Computed values

Within AM05+SOC, cubic Zr3FeO (Pm-3m) (remark: not the ground state) is found to have a net spin moment of 0.48 μB/atom. tetragonal ZnNi4AlP (P4/mmm) was studied in r²SCAN+rVV10, where its calculated VBM–CBM gap equals 0.00 eV. Hf2AgIn (P4/mmm) was studied in PBEsol, where its second-order elastic constant C13 equals 100.5 GPa, its second-order elastic constant C33 equals 160.5 GPa, its second-order elastic constant C44 equals 77.81 GPa, its Drude plasma energy ħω_p averaged over directions equals 4.578 eV, its bare in-plane plasma frequency ωp,ab equals 4.971 eV and its c-axis Drude plasma frequency equals 3.669 eV. PtPd6Ag (Fm-3m) was studied in SevenNet-l3i5 (machine-learned potential), where its formation energy per atom equals -0.03 eV atom⁻¹. Within HSE06, monoclinic Ba2BiTaO6 is found to have a formation energy per atom of -2.58 eV atom⁻¹. Within r2SCAN, hexagonal YIn2GaO6 (P-6m2) (remark: without LO-TO splitting) is found to have an ω_max(Γ) of 690 cm⁻¹. Within r²SCAN+D3(BJ), monoclinic Nb3VO10 (Pm) is found to have an electron effective mass m* of 1.23 m_e. tetragonal ScNbO4 (I41/a) (on the lattice of YNbO4) was studied in r²SCANh, where its calculated VBM–CBM gap equals 4.69 eV. In experiments on unstrained ScNbO4 (monoclinic wolframite-type, P2/c), the band gap is 4.8 eV (powder, UV-vis diffuse reflectance).